Calculated properties

crystal & space group & theory & formation energy from the elements [eV per atom] & experimental value \\
\hline
CaPdCu4 & P-6m2 & r2SCAN & -0.2 & - \\
orthorhombic zinc germanium nitride & - & r2SCAN & -0.3 & - \\
Zr2B & #166 & r2SCAN & -0.5 & - \\
AlYTe3 & #62 & r2SCAN & -1.0 & - \\
ZrYN2 & #166 & r2SCAN & -2.0 & - \\
TiHfBa2O6 & #99 & r2SCAN & -3.5 & - \\
AlNb4C3 MAX phase & - & r2SCAN & -0.7 & - \\
Ga3CuP2Te2 & #115 & r2SCAN & -0.4 & - \\
Ga7Y2 & #12 & r2SCAN & -0.4 & - \\
B2 HfCo & Pm-3m & r2SCAN & -0.4 & formation enthalpy -95 kJ/mol (experimental value quoted from Guo and Kleppa) \\
BiYTe3 & #160 & r2SCAN+D4 & -1.0 & - \\
LuGa3 & Pm-3m & r2SCAN & -0.5 & formation enthalpy -209 kJ/mol (high-temperature direct synthesis calorimetry) \\